Calculated properties

NaLiFeO2 (Cmc21) was studied in PBE+U, where its lattice constant a equals 2.898 Å, its lattice constant b equals 10.16 Å and its lattice constant c equals 8.543 Å.
Within PET-MAD-S 1.6 (machine-learned potential), TeMoO6 (P4mm) is found to have an elastic constant C44 of 65.42 GPa, a Poisson's ratio (Hill average) of 0.241, a longitudinal speed of sound in a polycrystal of 8.271 km/s, a transverse speed of sound in a polycrystal of 4.831 km/s and an elastic Debye temperature of 666.4 K.
Within PBE+D3(BJ), romarchite (SnO) (+0.5% biaxial strain in the (001) plane) is found to have a lattice constant a of 3.857 Å, a lattice constant c of 4.730 Å, a density of 6.358 g/cm³, a mean distance to the nearest neighbour of 2.248 Å, a shortest distance from O to its first shell of neighbours of 2.248 Å and a longest distance from O to its first shell of neighbours of 2.248 Å. As measured, unstrained SnO (P4/nmm) has a = 3.8, c = 4.84 Å. As measured, unstrained SnO (tetragonal, P4/nmm) has a density of 6.446 g/cm³ (273 K).
A sheet of MoS2 (-1.6% uniaxial strain in its plane, at right angles to a shortest lattice vector) was studied in DFT-PBE, where its energy relative to the unstrained cell equals 3.183 meV/atom and its uniaxial stress, positive in tension equals -2.062 N/m.